Calculated properties

- AlN3Sc2 [Imm2, No. 44]: PBEsol volumetric mass density 3.403 g/cm^3, mean nearest-neighbour (NN) spacing 1.973 Å, cell length a 3.301 Å, lattice parameter b 10.02 Å, c lattice constant 4.691 Å, average of the 4 shortest interatomic distances from the Sc site 2.086 Å
- RhIr3O8 [Cmmm]: vdW-DF electronic density of states near the Fermi level (within about 0.4 eV) 0.526 states/eV per atom, polycrystalline shear modulus in the Voigt-Reuss-Hill approximation 97.30 GPa, modulus of elasticity (Hill average) 257.1 GPa, νH 0.321, longitudinal wave speed cL in a polycrystal 6.085 km s⁻¹, polycrystalline transverse sound velocity 3.123 km s⁻¹
- TiSi2O6 [C222], at 4 GPa: rigid-ion Morse (force field) volume 15.0 Å^3/atom
- calcite-type chromium(III) borate, magnetic moments reversed on every other (0001) plane: PBEsol total magnetic moment per atom 0.00 Bohr magnetons per atom
- beta′-AgZn [Pm-3m, No. 221]: revTPSS volume 14.8 Å^3/atom [lab value: volume = 15.72 Å³/atom (diffraction)]
- NaSbO3 (sodium metaantimonate) [P4/mbm, No. 127]: PBE (remark: doubtful) directionally averaged hole effective mass (harmonic mean) 1.290 m0
- ordered GaTe0.5Se0.5 [P3m1, No. 156]: MACE-MPA-0+D3(BJ) (machine-learned potential) polycrystalline shear modulus in the Voigt-Reuss-Hill approximation 18.49 GPa, modulus of elasticity (Hill average) 46.23 GPa, C11 71.19 GPa, C12 21.81 GPa, C13 14.15 GPa, C33 44.16 GPa
- AlSb (aluminium antimonide) [I-4m2, No. 119]: r2SCAN volumetric mass density 5.314 g/cm^3, mean nearest-neighbour (NN) spacing 2.830 Å, cell length a 5.438 Å, c lattice constant 3.143 Å, average of the 6 shortest interatomic distances from the Al site 2.935 Å [lab value: AlSb (F-43m): density = 4.26 g/cm³ (300 K)]
- Pb2Si [Imm2, No. 44], +1.5% uniaxial deformation along [100]: LDA volume 32.8 Å^3/atom
- GeSi10Sn [Cm, No. 8]: GLLB-SC computed Eg (direct) 1.222 eV
- Co6Ge4HfSi2 [P-6m2, No. 187]: MACE-MPA-0 (machine-learned potential) bulk modulus 183 GPa
- B2N3Sc [Fmm2, No. 42]: r2SCAN+rVV10 effective mass of electrons 0.53 m0
- K2PbO3 (potassium metaplumbate) [Cmcm, No. 63]: PBE effective mass of electrons 0.48 m0
- ordered AlAs0.5P0.5 [P-4m2, No. 115], -0.5% uniaxial deformation along [110]: HSE06 computed band gap 2.05 eV
- Zr2N2S [P63/mmc]: PBEsol (remark: doubtful) volume 14.2 Å^3/atom [lab value: volume = 14.47 Å³/atom (diffraction)]
- PtTi [Pm-3m, No. 221], in the HfPt lattice: LDA electronic density of states near the Fermi level (within about 0.2 eV) 1.544 states/eV per atom, avg. Fermi velocity vF 3.603 10⁵ m/s
- ordered ZnS0.5Se0.5 [R3m, No. 160]: PET-OMat-S (machine-learned potential) frequency of the lowest Γ-point optical mode (negative values denote imaginary frequencies) 61.41 1/cm
- Co2IP [R-3m, No. 166]: r2SCAN electronic density of states near the Fermi level (within about 0.2 eV) 0.633 states/eV per atom, avg. Fermi velocity vF 2.695 10⁵ m/s
- Ge2SbTe5Y [P3m1, No. 156], P3m1 site ordering, fraction of unlike pairs = 20%: HSE06@PBE computed band gap 0.78 eV
- CuK2Sb [Cmcm, No. 63], ε_biax = -2% in the (001) plane: PBE0 computed band gap 2.36 eV
- body-centered cubic gold: RPBE avg. Fermi velocity vF 13.62 10⁵ m/s, C11 112.6 GPa, C12 121.6 GPa, C44 47.12 GPa
- Ag2Ba2CS [P-6m2, No. 187]: WC (remark: doubtful: it includes the strain energy of another functional's geometry) ΔEf -0.10 eV per atom
- C4HfNbTa2 [Cm, No. 8], ε_biax = -1.5% in the (001) plane: PBEsol volume 11.0 Å^3/atom
- BiHf2KO6 [P4/mmm, No. 123]: SevenNet-0 (machine-learned potential) ΔEf -2.67 eV per atom
- SnZrNb2S8 [P3m1], +0.8% biaxial strain in the (0001) plane: PBE+D3(BJ) volume 20.5 Å^3/atom
- SnPbZrNbO6 [P4mm], at 5 GPa: PBEsol computed band gap 0.00 eV
- BCr4Nd [P6/mmm, No. 191]: PBE ΔEf 0.21 eV per atom
- Na2OSe [P31m, No. 157]: MACE-MPA-0 (machine-learned potential) polycrystalline shear modulus in the Voigt-Reuss-Hill approximation 7.70 GPa, modulus of elasticity (Hill average) 20.34 GPa, C11 35.73 GPa, C12 7.66 GPa, C13 4.18 GPa, C33 74.07 GPa
- SnSiO4 [C2]: PBE effective mass of electrons 0.64 m0
- Ca7Ga4Mn4Sn9 [P4/m, No. 83]: PBE volume 24.3 Å^3/atom
- NiAs-type CrTe [P63/mmc]: LDA (remark: doubtful) avg. Fermi velocity vF 3.445 10⁵ m/s
- brookite titania [Pbca, No. 61], ε_biax = -0.5% in the (001) plane: GFN1-xTB (tight binding) directionally averaged hole effective mass (harmonic mean) 2.468 m0, E_strain 0.407 meV/atom, mean in-plane stress σ∥ (positive = tensile) -1.374 GPa [lab value: unstrained TiO2 (anatase, I41/amd): hole mass = 0.8 m_e]